First-principles data

cubic cesium potassium antimonide by r2SCAN => formation enthalpy -0.57 eV/atom
cubic rubidium silver bismuth chloride in No. 225 by SCAN => harmonic mean of the directional hole effective masses 0.400 mₑ
hexagonal lanthanum oxysulfide, under an applied pressure of 16 GPa by LDA (remark: doubtful) => effective mass of electrons 0.88 mₑ
cubic KAg₃Cl₄ in No. 221 by PET-OMAD-S (machine-learned potential) => average volume per atom 22.2 Å³ per atom
bcc rubidium by r2SCAN => average volume per atom 94.6 Å³ per atom; vs experiment: volume 88.14 Å³/atom (77 K, diffraction)
tetragonal YScN₂ in No. 115 by PET-OMat-S+D3(BJ) (machine-learned potential) => compression modulus 128 GPa
rhombohedral K₄ZnAs₂ in No. 166, under an applied pressure of 0.5 GPa by r2SCAN => change in cell volume -2.781 %
W2Ta in I4/mmm by PBE (remark: without LO-TO splitting) => ω_max(Γ) 206 cm-1
cubic KNa₃I₄ in No. 221 by LDA (remark: doubtful: it includes the strain energy of another functional's geometry) => energy relative to the composition-weighted average of NaI and KI in their Fm3̄m forms 26.12 meV atom⁻¹
cubic Ga₄SbN₃ in No. 215 by PBEsol => average volume per atom 15.0 Å³ per atom
tetragonal RuCu₂Al₃ in No. 123 by PBEsol => formation enthalpy -0.42 eV/atom
orthorhombic WMoCSi in No. 25 by WC => DOS within ~0.2 eV of EF 0.470 states/eV per atom, mean Fermi speed 3.852 10⁵ m/s
trigonal YAlN₂ in No. 156, ε_biax = +1.5% in the (0001) plane by PBEsol => average volume per atom 14.3 Å³ per atom
trigonal ZrSiC₂ in No. 156, +1.2% axial strain in the [112̄0] direction by PBEsol => average volume per atom 13.2 Å³ per atom
tetragonal InGaN₂ in No. 115, ε_biax = -2% in the (110) plane by SevenNet-l3i5+D3(BJ) (machine-learned potential) => elastic strain energy 5.856 meV atom⁻¹, ⟨σ∥⟩ (tension positive) -3.539 GPa
cubic Ni₃PtAl₄ in No. 229 by PET-OMAD-S (machine-learned potential) => polycrystalline shear wave velocity 2.556 km s⁻¹, elastic Debye temperature θD 368.9 K